When WIn6O12 (space group R-3, rhombohedral) (+0.75% equibiaxial strain in (11-20)) is calculated with PET-MAD-S 1.6 (machine-learned potential), the average volume per atom is 12.4 Å^3/atom. Experimentally, unstrained WIn6O12 (R-3) has a volume of 12.19 Å³/atom (diffraction).